Simulation summary

Ba4Tl3InAs4 [Cm]
functional: PET-OMat-S (machine-learned potential)
V/N: 35.0 Å³/atom

Zn<sub>2</sub>SnGePAs<sub>3</sub> [P1]
functional: r²SCAN
V/N: 23.2 Å³/atom

lithium scandium bismuth oxide LiSc<sub>2</sub>BiO<sub>6</sub> [R3]
functional: BEEF-vdW
V/N: 12.6 Å³/atom

CuPt3Al8 [Pm-3m]
functional: r²SCAN+rVV10
V/N: 16.7 Å³/atom

AgAl<sub>3</sub>P<sub>2</sub>Se<sub>2</sub> [P-4m2]
functional: r²SCAN
V/N: 22.5 Å³/atom

Ba3CaS4 [Cmmm]
functional: HSE06
V/N: 30.4 Å³/atom

vanadium molybdenum oxide V<sub>2</sub>MoO<sub>8</sub> [Cmm2], (001) in-plane biaxial strain of -2%
functional: CHGNet 0.3.0 (machine-learned potential)
V/N: 13.6 Å³/atom
lab value: unstrained V2MoO8 (Cmm2): volume 13.18 Å³/atom (diffraction)

K2NiF4-type Ba<sub>2</sub>SnO<sub>4</sub>
functional: LDA
V/N: 16.0 Å³/atom
lab value: volume 16.17 Å³/atom (diffraction)

Cd<sub>3</sub>Zn<sub>2</sub>Se<sub>2</sub>Te<sub>3</sub> [Imm2]
functional: SevenNet-0 (machine-learned potential)
V/N: 30.8 Å³/atom

RbTaF6 [Fm-3m]
functional: SCAN
V/N: 25.7 Å³/atom

Ba2PdO4 [Cmmm]
functional: PBEsol
V/N: 19.3 Å³/atom

sodium thallium cadmium sulfide NaTlCdS<sub>2</sub> [C2/m]
functional: PBEsol
V/N: 25.1 Å³/atom

lanthanum nickel oxide LaNiO<sub>3</sub> [Imma]
functional: r²SCAN
V/N: 11.1 Å³/atom
lab value: LaNiO3 (R-3c): volume 11.25 Å³/atom (diffraction)

zirconium zinc germanide Zr<sub>2</sub>Zn<sub>3</sub>Ge [Pmm2]
functional: WC
V/N: 16.6 Å³/atom

YPd5Si [P4/mmm]
functional: r²SCAN
V/N: 16.3 Å³/atom

scandium yttrium aluminum nitride Sc<sub>2</sub>YAlN<sub>4</sub> [P3m1]
functional: SCAN+rVV10
V/N: 13.8 Å³/atom

LiIn<sub>3</sub>Sb<sub>2</sub>Te<sub>2</sub> [P-4m2]
functional: optB86b-vdW
V/N: 34.3 Å³/atom

BeZnSeTe [R3m]
functional: MACE-MPA-0 (machine-learned potential)
V/N: 23.3 Å³/atom

MgAl<sub>8</sub> intermetallic [I4/mmm]
functional: r²SCAN
V/N: 16.6 Å³/atom

KHClI [Pm], at 8 GPa
functional: SCAN+rVV10
V/N: 22.1 Å³/atom

BaVN3 [Cmcm], at 8 GPa
functional: BLYP
V/N: 15.5 Å³/atom

Nb<sub>3</sub>Mo intermetallic [C2/m]
functional: HSE06
V/N: 17.1 Å³/atom

CuInSSe [I212121]
functional: HSE06
V/N: 23.1 Å³/atom

titanium germanide TiGe<sub>2</sub> [P6<sub>2</sub>22]
functional: r²SCAN
V/N: 15.8 Å³/atom
lab value: TiGe2 (Fddd): volume 15.97 Å³/atom (diffraction)

Ge3Si11 [I-4m2]
functional: r²SCAN
V/N: 20.6 Å³/atom

W<sub>2</sub>AuPd<sub>3</sub> intermetallic [Pmm2], uniaxial strain ε = +0.8% along [001]
functional: r²SCAN+D3(BJ)+SOC
V/N: 15.0 Å³/atom

TiPtZn intermetallic [P-3m1]
functional: TM
V/N: 15.0 Å³/atom

C<sub>2</sub>Cl<sub>4</sub>S<sub>2</sub> [P2<sub>1</sub>/c]
functional: rVV10
V/N: 21.3 Å³/atom

RbBrF<sub>2</sub> [R-3m], (0001) in-plane biaxial strain of -0.75%
functional: HSE06
V/N: 27.8 Å³/atom

vacancy-ordered double perovskite Cs2TeCl6 [Fm-3m]
functional: PBEsol
V/N: 31.5 Å³/atom
lab value: volume 31.65 Å³/atom (diffraction)

chalcopyrite ZnSiP<sub>2</sub> [I-42d]
functional: r²SCAN
V/N: 18.9 Å³/atom

indium aluminum antimonide In<sub>2</sub>AlSb<sub>3</sub> [C222<sub>1</sub>]
functional: PET-OMat-S (machine-learned potential)
V/N: 34.2 Å³/atom